Computed values

We ran revTPSS on SnIrCoMg in F-43m (ε_biax = -3% in the (110) plane) and found that its density of states within about 0.2 eV of the Fermi level is 0.374 states/eV per atom, its mean Fermi velocity is 5.125 10⁵ m/s, its spin polarisation near the Fermi level is 45.55 % and its largest spin moment on one atom is 0.522 μB. When Fe₃Zn₂Ge in R-3m (parallel spins) is calculated with r²SCAN, the volume is 13.3 Å³ per atom. When β-acetonitrile (C₂H₃N) in Cmc2₁ is calculated with MS0, the calculated band gap is 7.27 eV. When C₁₄H₁₄N₄Se₆ in P-1 is calculated with HSE06+D3(BJ), the density of states within about 0.4 eV of the Fermi level is 0.108 states/eV per atom. When SnTi₃ in Pm-3m (ε_biax = -0.8% in the (001) plane) is calculated with r²SCAN (remark: doubtful), the mean Fermi velocity is 1.904 10⁵ m/s. We ran HSE06 on Ge in P4₃2₁2 (biaxially strained by +3% in the (100) plane, cell otherwise fixed) and found that its calculated smallest direct gap is 0.736 eV, its median energy of the optical transitions is 2.735 eV, its energy relative to the unstrained cell is 15.83 meV/atom and its mean in-plane stress, positive in tension is 4.145 GPa. We ran HSE06 on CuK₅As₂ in R-3m and found that its calculated smallest direct gap is 1.445 eV. When RuGaF6 in R-3 is calculated with PBEsol, the net moment is 0.12 μB per atom. When NpSi in P2₁/m (ε_biax = +4.5% in the (100) plane) is calculated with PBEsol (remark: doubtful: this method may have relaxed the cell to another structure than the given one), the volume is 19.6 Å³ per atom. Experimentally, unstrained NpSi (Pnma) has a volume of 21.18 Å³/atom (diffraction). We ran HSE06 on ZrCu₂Tl₂Se₄ in C2/m (biaxially strained by +1% in the (001) plane, cell otherwise fixed) and found that its calculated band gap is 1.01 eV. We ran SevenNet-l3i5 (machine-learned potential) on Au6Al in R-3 and found that its elastic constant C11 is 168.6 GPa, its elastic constant C12 is 116.5 GPa, its elastic constant C13 is 104.0 GPa, its elastic constant C33 is 105.8 GPa and its elastic constant C44 is 6.17 GPa. We ran PBEsol on Ga₃NP₂ in P3m1 and found that its elastic constant C44 is 50.09 GPa, its Poisson's ratio (Hill average) is 0.275, its Vickers hardness (empirical estimate) is 7.926 GPa, its longitudinal speed of sound in a polycrystal is 6.048 km/s, its transverse speed of sound in a polycrystal is 3.372 km/s and its elastic Debye temperature is 433.9 K. When SnVHf₂ in P4/mmm is calculated with PBEsol, the energy of formation is -0.19 eV per atom. When Nb2TiO6 in C2/c is calculated with MACE-MPA-0 (machine-learned potential), the energy of formation is -2.75 eV per atom. When Nb2Al in I4/mmm is calculated with OFR2, the volume is 17.1 Å³ per atom. We ran r²SCAN on Cu₄Ti₂HfSi₄ in Imm2 (biaxially strained by +1% in the (010) plane, cell otherwise fixed) and found that its density of states within about 0.4 eV of the Fermi level is 0.490 states/eV per atom, its energy relative to the unstrained cell is 2.943 meV/atom and its mean in-plane stress, positive in tension is 3.630 GPa. We ran TM on Nb5Cr in Cmmm (remark: doubtful: the cell isn't fully relaxed) and found that its density of states within about 0.2 eV of the Fermi level is 1.312 states/eV per atom. When cubic perovskite SrTaO3 in Pm-3m (+4.5% biaxial strain in the (110) plane, other dimensions held) is calculated with LDA (VWN), the density of states within about 0.2 eV of the Fermi level is 0.259 states/eV per atom. When CoZr₂Ge₂ in C2/m (under an applied pressure of 10 GPa) is calculated with PBEsol, the density of states within about 0.2 eV of the Fermi level is 0.563 states/eV per atom. We ran PBEsol on MoBi₂O₆ in I-42m and found that its mean electron mass is 0.74 electron masses. When TeAsBr in C2/m is calculated with vdW-DF-cx, the volume is 27.7 Å³ per atom. We ran PBEsol on Al₄Fe₅Cr in P4/mmm (remark: doubtful) and found that its density of states within about 0.2 eV of the Fermi level is 1.009 states/eV per atom and its spin polarisation near the Fermi level is -51.01 %. We ran PET-OMAD-S (machine-learned potential) on Na2HgSnSSe3 in Cm and found that its volume is 26.7 Å³ per atom. When IrMg₂Ca in Cmcm (ε_biax = +1% in the (001) plane) is calculated with r²SCAN, the lattice constant a is 4.286 Å, the lattice constant b is 10.49 Å, the lattice constant c is 7.939 Å, the density is 5.228 g/cm³, the mean distance to the nearest neighbour is 2.785 Å and the shortest distance from Ir to its first shell of neighbours is 2.703 Å. We ran MACE-MPA-0 (machine-learned potential) on NiPdCo in Imm2 (ε_biax = -1.6% in the (001) plane) and found that its volume is 12.4 Å³ per atom. We ran PBEsol on Ag₄TeO₄S in P2₁3 (under an applied pressure of 20 GPa) and found that its volume is 13.2 Å³ per atom. We ran PBEsol on In2MnZnF6 in Fm-3m (-1% uniaxial strain along [110]) and found that its density is 5.369 g/cm³, its mean distance to the nearest neighbour is 2.227 Å, its shortest distance from Zn to its first shell of neighbours is 2.046 Å, its longest distance from Zn to its first shell of neighbours is 2.057 Å and its mean transverse strain is 0.374 %. We ran PBEsol on HfFe4Co in F-43m and found that its bulk modulus is 184 GPa. When Bi₂Ba₂O₇ in C2/m is calculated with HSE06, the calculated smallest direct gap is 3.033 eV. We ran r²SCAN on Sc₆O₃N₂ in C2/m and found that its volume is 12.3 Å³ per atom. We ran MACE-MPA-0 (machine-learned potential) on Al₄ZnAs₄Se in R3m and found that its energy of formation is -0.53 eV per atom. We ran r²SCAN+D3(BJ) on Zr₄SSe₆Te in P3m1 and found that its bulk modulus is 33 GPa.